| Crystal | Symmetry | Case | Functional | Remark | Result | measured |
|---|---|---|---|---|---|---|
| sodium trihydrogen selenite (NaH3Se2O6) | P21/c, no. 14 | - | rVV10 | - | calculated Eg 3.82 eV | optical gap = 4.95 eV (α, single crystal, 293 K, optical absorption edge) |
| fluorite-type AuIn2 | - | - | B3LYP | - | bulk modulus 43 GPa | - |
| VCo3 | P63/mmc, no. 194 | - | PBE0 | - | lattice parameter along the a axis 5.196 Å; unit-cell edge length c 12.884 Å | a = 5.032, c = 12.27 Å (diffraction) |
| chalcopyrite copper indium telluride | - | - | LDA | - | bulk modulus 56 GPa | bulk modulus = 36 GPa |
| ferrous bromide (FeBr2) | P-3m1, no. 164 | - | LDA | - | lattice parameter along the a axis 3.562 Å; unit-cell edge length c 6.015 Å | a = 3.74 Å (CdI2 type) |
| rock-salt CrN | Fm-3m | - | vdW-DF2 | - | average volume per atom 9.4 Å^3/atom | volume = 8.92 Å³/atom (diffraction) |
| Pb4V2O4(Se2O5)(SeO3)4 | Fdd2, no. 43 | - | MS2 | - | average volume per atom 15.3 Å^3/atom | volume = 15.07 Å³/atom (296 K, diffraction) |
| scheelite SrWO4 | I41/a | - | r²SCAN+D4 | the highest of several in any direction | longitudinal optical phonon frequency at the Γ point 906 cm⁻¹ | - |
| wolframite-type manganese(II) tungstate | - | - | PBE0 | the highest polar mode's | ωTO(Γ) 879 cm⁻¹ | - |
| B20 manganese monosilicide | - | - | revPBE+D3 | - | μ_spin(Mn) 0.94 Bohr magnetons | ordered moment = 0.4 μB (cubic B20, for Mn, 0 K) |
| rock-salt SrSe | Fm-3m | - | PBE | - | bulk modulus 41 GPa | bulk modulus = 45 GPa (powder, high-pressure X-ray diffraction) |
| Magnéli phase tetravanadium heptoxide | - | - | revPBE | - | net spin moment 0.55 μB/atom | - |
| KFeO2 | Pbca | - | PBEsol | - | heat of formation -1.53 eV/atom | formation enthalpy = -691 kJ/mol (298 K, thermochemical tables) |
| rock salt calcium selenide | - | - | HSEsol | of the electrons alone, at long wavelengths | refr. index 2.25; birefringence magnitude 0.000 | refractive index = 2.274 (B1, at 589 nm) |
| Ag2MoO4 | Fd-3m | - | B3LYP | the highest polar mode's | ωTO(Γ) 778 cm⁻¹ | - |
| SrCd2Sb2 | P-3m1, no. 164 | - | r²SCAN0 | - | calculated Eg 1.43 eV | - |
| calcite-type GaBO3 | R-3c | - | PBE+D3 | - | lattice parameter along the a axis 4.612 Å; unit-cell edge length c 14.304 Å | a = 4.571, c = 14.192 Å (single crystal, 293 K, single-crystal X-ray diffraction) |
| FeOCl | Pmmn | on the r2SCAN+U+rVV10 structure | G₀W₀@r²SCAN | - | calculated Eg 2.51 eV | band gap = 1.9 eV |
| chromium trifluoride (CrF3) | R-3c, no. 167 | - | vdW-DF3-opt2 | - | lattice parameter along the a axis 4.904 Å; unit-cell edge length c 13.295 Å | a = 4.98, c = 13.22 Å (trigonal) |
| CoBr2 | P-3m1 | - | revTPSS | it relaxed far from the starting structure | average volume per atom 31.2 Å^3/atom | - |
| ilmenite ferrous titanate | R-3, no. 148 | - | rev-vdW-DF2 | - | single-crystal elastic constant C33 251 GPa; single-crystal elastic constant C44 35.9 GPa; single-crystal elastic constant C66 75.6 GPa | - |
| BaEu2ZnO5 | Pnma, no. 62 | - | r²SCAN+D3 | - | average volume per atom 14.3 Å^3/atom | volume = 14.48 Å³/atom (diffraction) |
| Cs2Hg6S7 | P42nm | - | r²SCAN+rVV10 | - | calculated Eg 0.97 eV | band gap = 1.63 eV (tetragonal) |
| xenotime yttrium orthophosphate | I41/amd, no. 141 | on the r2SCAN structure | CAM-B3LYP | - | calculated lowest direct bandgap 11.31 eV | optical gap = 8.55 eV (powder, 7 K, exciton peak in VUV luminescence excitation spectrum) |
| Cs2MgGe3Se8 | P212121, no. 19 | - | PBE | - | average volume per atom 35.0 Å^3/atom | volume = 30.95 Å³/atom (293 K, diffraction) |
| FeB-type titanium monosilicide | - | - | rVV10 | - | lattice parameter along the a axis 6.553 Å; lattice parameter b 3.650 Å; unit-cell edge length c 5.011 Å | a = 6.55, b = 3.64, c = 4.99 Å (published cell of synthetic TiSi, on the paper's own axes) |
| YBCO (Ba2YCu3O7) | - | - | HSEsol | - | average volume per atom 12.9 Å^3/atom | volume = 13.28 Å³/atom (diffraction) |
| CoSn-type RhPb | - | - | BEEF-vdW | - | lattice parameter along the a axis 5.805 Å; unit-cell edge length c 4.557 Å | a = 5.678, c = 4.428 Å (CoSn type, X-ray diffraction) |
| GdPd | Cmcm | - | rev-vdW-DF2 | - | lattice parameter along the a axis 3.755 Å; lattice parameter b 10.659 Å; unit-cell edge length c 4.531 Å | a = 3.736, b = 10.55, c = 4.548 Å (diffraction, on the paper's own axes) |
| pyrite-type manganese diselenide | Pa-3, no. 205 | - | revPBE | - | heat of formation -0.28 eV/atom | formation enthalpy = -180.5 kJ/mol (single crystal, 298.15 K, recalculated from 630-760 K with estimated heat capacity, emf) |
| NdVO4 | I41/amd | - | LDA | - | lattice parameter along the a axis 7.264 Å; unit-cell edge length c 6.340 Å | a = 7.331, c = 6.436 Å (zircon, powder XRD Rietveld) |
| BaV2O6·H2O | P212121 | - | revPBE+D3, Reuss's bound, as under hydrostatic pressure | - | bulk modulus 31 GPa | - |